How well do first-principles methods describe CsAgBr2 (Cmcm)?

Volume: calculated: r2SCAN+rVV10 33.04 Å³/atom; r²SCAN 34.38 Å³/atom; GGA-PBE 35.92 Å³/atom; the RPA on the volume (on r2SCAN's orbitals) 33.07 Å³/atom; optB86b-vdW 33.2 Å³/atom; HSEsol 32.86 Å³/atom | experiment: 33.86 Å³/atom (diffraction)